First-principles data

At the HSE06 hybrid DFT level, perovskite Ti3AlN (ε_biax = +1.5% in the (111) plane) shows a theoretical bandgap of 0.0 eV. According to HSE06 hybrid DFT, ScNb3C2P2 (space group P3m1) (ε_[1-100] = +1%, uniaxial) has a theoretical bandgap of 0.0 eV. At the HSE06 hybrid DFT level, Ca2PtO4 (space group Cmmm) (at 12 GPa) shows a theoretical bandgap of 3.2 eV. According to HSE06 hybrid DFT, Y2BiO2 (space group I4/mmm) (P = 2.5 GPa) has a theoretical bandgap of 0.0 eV. Measurements on Y2BiO2 (I4/mmm) at ambient pressure find a band gap of 0 eV (a metal, no gap). At the LAK level, AlGaO3 (space group C2/c) (ε_biax = +1.6% in the (001) plane) shows a theoretical bandgap of 3.8 eV. In experiments on AlGaO3 (alloy, R-3c), the band gap is 6.45 eV (film, XPS energy-loss onset). According to QSGW, KMg4PAs2 (space group P4/mmm) has a theoretical bandgap of 2.1 eV. At the DFT-LDA level, Mg3Y3RhAgCu (space group P-6) shows a theoretical bandgap of 0.0 eV. According to MGGAC, Hf2Zr2Se7Te (space group Cm) has a theoretical bandgap of 0.3 eV. At the DFT (PBEsol) level, PbGe3SSe3 (space group Cm) (ε_[010] = -0.75%, uniaxial) (remark: doubtful: the gap is so narrow that the bands may be crossed or inverted) shows a theoretical bandgap of 0.1 eV. At the optB86b-vdW level, Nb6ON5 (space group I4/mmm) shows a theoretical bandgap of 0.0 eV. At the TASK level, CsSnBiBr6 (space group P-31m) shows a theoretical bandgap of 0.4 eV. According to PBE0, Rb2SrCaAsP (space group Pm) (+3% uniaxial deformation along [100], cell otherwise fixed) has a theoretical bandgap of 2.4 eV. At the GW (G0W0 from PBE) level, HgCl2 (space group Pnma) shows a theoretical bandgap of 5.1 eV. In experiments on it, the band gap is 4.4 eV. At the BEEF-vdW level, cubic ScB12 shows a theoretical bandgap of 0.0 eV. In the lab, ScB12 (phase not stated) shows a band gap of 0 eV (a metal, no gap). According to optB88-vdW, PtCoNi2Si8 (space group R-3m) (at 6 GPa) has a theoretical bandgap of 0.0 eV. At the B3PW91 level, MgCd2S2Se (space group I4mm) shows a theoretical bandgap of 1.3 eV. At the DD-r2SCANH level, COS (space group R3m) (at 1.5 GPa) shows a theoretical bandgap of 7.8 eV. According to HSE06 hybrid DFT, ZnRhSi2 (space group P4/nmm) (ε_[010] = +4.5%, uniaxial) has a theoretical bandgap of 0.0 eV. According to N12, Sr8Te3SeH8 (space group C2/m) has a theoretical bandgap of 1.5 eV. According to HSE06 hybrid DFT, CsMg2Cu2As3 (space group Pmmm) (P = 1 GPa) has a theoretical bandgap of 0.0 eV. At the HSE06 hybrid DFT level, Sr3Li2Zn2As4 (space group P-3m1) shows a theoretical bandgap of 0.8 eV. At the r2SCAN meta-GGA level, MgZrF6 (space group P4/mmm) (P4/mmm configuration, 67% heteroatomic pairs) shows a theoretical bandgap of 5.0 eV. At the HSE06 hybrid DFT level, Cs2BaGe2Te4 (space group C2/m) shows a theoretical bandgap of 1.0 eV. According to HSE06+D3, C2H8ClNOGe (space group P-1) (P = 1.5 GPa) has a theoretical bandgap of 5.4 eV. At the N12-SX level, Na2InAlSe4 (space group I-4) shows a theoretical bandgap of 3.1 eV. At the DFT-LDA level, Ca3CoC4 (space group C2/m) shows a theoretical bandgap of 0.0 eV. According to WC, grattarolaite (Fe3PO7) (space group R3m) (remark: not the ground state) has a theoretical bandgap of 0.3 eV. According to HSE06 hybrid DFT, KNa4I5 (space group Immm) has a theoretical bandgap of 4.6 eV. At the r2SCAN meta-GGA level, VCo5Ga6 (space group Immm) (+3% equibiaxial strain in (010), other strain components zero) shows a theoretical bandgap of 0.0 eV. At the HSE06 hybrid DFT level, Hf4NbS8Te2 (space group P3m1) (ε_[11-20] = +1%, uniaxial) shows a theoretical bandgap of 0.0 eV. At the HSE12s level, Sr6CTeCl6 (space group P4/mmm) (lattice fixed to that of Ca6CTeCl6) shows a theoretical bandgap of 0.0 eV. According to DFT (PBEsol), CoPd7 (space group Fm-3m) has a theoretical bandgap of 0.0 eV.